Compound  System  measured  Method  Average volume per atom [Å^3/atom]
cubic O3SrTi  under biaxial strain of +1.2% in the (111) plane  unstrained O3SrTi (Pm-3m): volume 11.91 Å³/atom (diffraction)  SevenNet-l3i5 (machine-learned potential)  12.5